Computed values

tetragonal Mg2AgInSe4 [I-42m, No. 121], +1.5% biaxial strain in the (100) plane, other dimensions held; PET-OMat-S (machine-learned potential) (remark: without LO-TO splitting); ω_max(Γ): 256 cm^-1
tetragonal V3Mo [P4/mmm, No. 123]; DFT-PBEsol; density of electronic states g(E) within roughly 0.2 eV on either side of the Fermi level: 1.431 states/eV per atom; mean Fermi speed: 3.800 10⁵ m/s; elastic stiffness constant C11: 261.6 GPa; elastic stiffness constant C12: 224.2 GPa; elastic stiffness constant C13: 167.2 GPa; elastic stiffness constant C33: 322.1 GPa
orthorhombic indium monosulfide (InS) [Pnnm, No. 58], +0.8% biaxial strain in the (001) plane; DFT-PBEsol (remark: doubtful: it relaxed to a cell whose proportions differ from the given one's by over 8%); calculated direct gap E_g,dir: 1.518 eV [experimental value: unstrained InS (orthorhombic, Pnnm): smallest direct gap 2.58 eV (single crystal, 10 K, optical absorption)]
rhombohedral TiSiC2 [R3m, No. 160], +1% biaxial strain in the (0001) plane; DFT-PBEsol; wavenumber of the lowest-lying optical phonon at the Brillouin zone centre (negative if imaginary): 76.75 cm^-1
YSi2TaS8 [I-4m2]; DFT-HSE06; calculated direct gap E_g,dir: 1.984 eV; hole effective mass (harmonic mean over directions): 0.961 m_0
orthorhombic Cu2SiO3 [Cmc21, No. 36], -0.8% biaxial strain in the (100) plane; HSE06+D3(BJ); calculated direct gap E_g,dir: 2.898 eV; strain energy: 0.819 meV per atom; mean in-plane normal stress in the tension-positive convention: -1.067 GPa
cubic Ca6AlPbO2 [Fm-3m, No. 225]; DFT-HSE06; E_form: -1.4 eV/atom
monoclinic ordered Ba0.75Sr0.25AgP0.5As0.5 [Cm, No. 8]; DFT-PBEsol; E_form: -0.8 eV/atom
rhombohedral CaVO2 [R-3m, No. 166]; LAK (remark: not the ground state); maximum site-projected spin moment: 2.592 μB
rutile-type zirconia [P42/mnm, No. 136], at 8 GPa; DFT (LDA); calculated bandgap: 3.6 eV [experimental value: ZrO2 (phase not stated): band gap 5.8 eV (gate oxide)]
cubic beryllium peroxide (BeO2) [Pa-3, No. 205]; LMBJ; average electron effective mass: 1.83 m_0
rhombohedral BaSeSO6 [R3, No. 146]; r²SCAN+D3(BJ); E_form: -1.6 eV/atom